DFT results

1. orthorhombic InGa$_{2}$N$_{2}$Sb (Imm2, No. 44), +2% equibiaxial strain in (001): RPBE+D3 density of states within about 0.2 eV of the Fermi level 0.201 states/eV per atom
2. hexagonal RhCu (P$\bar{6}$m2, No. 187): DFT-PBE volume 13 Å³ per atom
3. orthorhombic Co$_{4}$InAlB$_{4}$ (Cmmm, No. 65): AM05 (remark: doubtful: it includes the strain energy of another functional's geometry) formation energy -0.2 eV per atom
4. 9R-BaGeO3 (R-3m): rigid-ion Morse (force field) bulk modulus 132 GPa
5. hexagonal SiO$_{2}$ (P6$_{2}$22, No. 180), +3% equibiaxial strain in (10$\bar{1}$0): HSE06@PBE calculated smallest direct gap 7.343 eV [experimental value: unstrained SiO2 (P42/mnm): optical gap = 8.75 eV (single crystal, 290 K, optical absorption threshold)]
6. cubic AuIn (Fm$\bar{3}$m, No. 225): DFT-PBEsol density of states within about 0.2 eV of the Fermi level 0.358 states/eV per atom
7. hexagonal Ni$_{3}$Fe$_{3}$Sn$_{2}$ (P$\bar{6}$m2, No. 187): DFT-PBE density of states within about 0.2 eV of the Fermi level 0.844 states/eV per atom, spin polarisation near the Fermi level -42.18 %, largest spin moment on one atom 2.291 μB
8. rock-salt VN: GFN1-xTB (tight binding) longitudinal speed of sound in a polycrystal 5.844 km/s, transverse speed of sound in a polycrystal 2.617 km/s, elastic Debye temperature 434.6 K [experimental value: Debye temperature = 527 K (NaCl type, 298 K, diffraction, X-ray Debye-Waller factors)]
9. NaCl-type KI, pressure: 1.5 GPa: DFT (LDA) volume 37 Å³ per atom [experimental value: KI (Fm-3m) at ambient pressure: volume = 43.78 Å³/atom (diffraction)]
10. monoclinic Bi$_{2}$Mn$_{4}$O$_{11}$ (C2/m, No. 12): DFT-r2SCAN largest spin moment on one atom 2.810 μB
11. SnSiO4 (C2221), +0.8% uniaxial strain along [100]: SevenNet-l3i5 (machine-learned potential) energy relative to the unstrained cell 0.055 meV/atom, uniaxial stress, positive in tension 0.132 GPa
12. GeSb$_{2}$STe$_{3}$, nanosheet: DFT-HSE06 calculated smallest direct gap 0.744 eV
13. rhombohedral ordered Ge$_{0.25}$Si$_{0.75}$ (R3m, No. 160), pressure: 1.5 GPa: SCAN volume 20 Å³ per atom
14. Mn4N (Pm-3m): r²SCAN+rVV10 net magnetic moment 2.8 μB per atom [experimental value: saturation moment per atom = 0.24 μB]
15. rhombohedral SbFeO$_{3}$ (R3c, No. 161): PET-OMat-S (machine-learned potential) lowest optical phonon at the zone centre (negative if imaginary) 48.93 cm⁻¹
16. alpha-AlF3 (R-3c), +2.25% shear strain between [1-100] and [11-20]: HSE06@PBE calculated smallest direct gap 10.22 eV [experimental value: unstrained AlF3 (R-3c): band gap = 11.0 eV (approximate value)]
17. trigonal Mo$_{2}$NiCo (P3m1, No. 156): MACE-MPA-0 (machine-learned potential) volume 14 Å³ per atom
18. tetragonal TaTiCN (P4/mmm, No. 123), applied [001]–[100] shear of +1.8%: DFT-PBEsol density of states within about 0.2 eV of the Fermi level 0.348 states/eV per atom, mean Fermi velocity 7.916 10⁵ m/s
19. rhombohedral ScInGa$_{2}$O$_{6}$ (R3, No. 146), +0.75% equibiaxial strain in (0001): DFT-PBE volume 11 Å³ per atom
20. Ga3AlN3P (P3m1): PET-OMAD-S (machine-learned potential) shear modulus (Hill average) 69.48 GPa, Young's modulus (Hill average) 179.4 GPa, elastic constant C11 229.4 GPa, elastic constant C12 107.6 GPa, elastic constant C13 81.41 GPa, elastic constant C33 291.0 GPa
21. corundum-type In$_{2}$S$_{3}$, +2% equibiaxial strain in (10$\bar{1}$0): DFT-PBE energy relative to the unstrained cell 5.367 meV/atom, mean in-plane stress, positive in tension 1.953 GPa
22. monoclinic La$_{2}$GaAlSe$_{6}$ (C2/m, No. 12): DFT (LDA) mean distance from the Se site to its 2 nearest neighbours 2.534 Å
23. ordered W$_{0.5}$Mo$_{0.5}$Te$_{2}$, nanosheet: DFT (LDA) electron affinity 3.8 eV
24. TiCrAlC (P-3m1), P3m1 order with 17% unlike pairs: MACE-MPA-0 (machine-learned potential) bulk modulus 152 GPa